First-principles data

Within HSE03, Al1 Cr1 Ni1 Ti1 (F-43m, No. 216) is found to have a net magnetization of 1.25 μB/atom.

Within GLLB-SC, ordered Sc0.5Al0.5N (P3m1, No. 156) (-1% biaxial strain parallel to (11-20)) is found to have a calculated band gap of 5.54 eV.

Within SG4, Ag2HgSnSTe3 (Cm) is found to have a lowest zone-center optical phonon frequency (negative if imaginary) of 21.32 cm^-1.

Sc2InN3 (P-3m1) (-1.2% biaxial strain in the (0001) plane) was studied in PBEsol on HSE06 bands+SOC, where its electron mobility averaged over all directions at 300 K equals 228.5 cm² V⁻¹ s⁻¹, its mean electron mobility in the plane of strain at 300 K equals 242.0 cm² V⁻¹ s⁻¹, its electron mobility perpendicular to the strained plane at 300 K equals 201.3 cm² V⁻¹ s⁻¹, its Tr(μ_h)/3 at T = 300 K equals 264.8 cm² V⁻¹ s⁻¹, its μ_h (strain-plane average, 300 K) equals 337.7 cm² V⁻¹ s⁻¹ and its μ_p normal to the strained plane at 300 K equals 118.9 cm² V⁻¹ s⁻¹.

Mo2 O6 Ti1 V1 (R3, No. 146) (+2.4% biaxial strain parallel to (0001)) was studied in DFT (PBEsol) (remark: doubtful: it relaxed to a cell whose proportions differ from the given one's by over 8%), where its mean atomic volume equals 10.4 Å³/atom.

Within vdW-DF2, Al3 Mg1 Zn2 (P2/m, No. 10) is found to have a mean atomic volume of 18.1 Å³/atom.

Nb2 Sn1 Ti1 (P4_2/mmc, No. 131) was studied in DFT (r2SCAN), where its a equals 5.246 Å, its unit-cell edge length c equals 5.353 Å, its mass density equals 7.944 g/cm3 and its nearest-neighbor distance averaged over all atoms equals 2.682 Å.

Within PET-MAD-S 1.6 (machine-learned potential), ordered TiSi0.75Ge0.25 (C2/m, No. 12) is found to have a heat of formation of -0.52 eV per atom.

lead niobate (PbNb2O6) (C2/m, No. 12) (-1.5% biaxial strain parallel to (001)) was studied in DFT (PBEsol), where its mean atomic volume equals 14.5 Å³/atom. Experiment gives unstrained PbNb2O6 (R3m) a volume of 13.62 Å³/atom (diffraction).

ordered Cd0.25Zn0.75O (Amm2, No. 38) was studied in r2SCAN+D3(BJ), where its CBM effective mass equals 0.16 mₑ.

BeO (P42/mnm) (+1.5% uniaxial strain along [100]) was studied in hybrid DFT (HSE06), where its calculated direct band gap equals 9.128 eV. Experimentally, unstrained BeO (wurtzite, P63mc) has a band gap of 10.6 eV.

Within DFT (r2SCAN), Be1 N2 O1 Sr3 (P4/mmm, No. 123) (at the lattice parameters of Ca3BeN2O) is found to have a nearest-neighbor distance averaged over all atoms of 2.017 Å and a mean first-shell distance at the Sr site of 2.487 Å.